crystal, space group, case, measured, functional, mean atomic volume [A^3/atom]
UPdSn, P63/mmc, -, -, r²SCAN, 20.9
LuRuZn₄, #216, -, -, r²SCAN, 14.9
C₂H₄N₄, #14, -, volume 10.49 Å³/atom (diffraction), vdW-DF-cx, 10.2
C6H8As2, P21/c, at 4 GPa, -, r2SCAN+D3(BJ), 8.8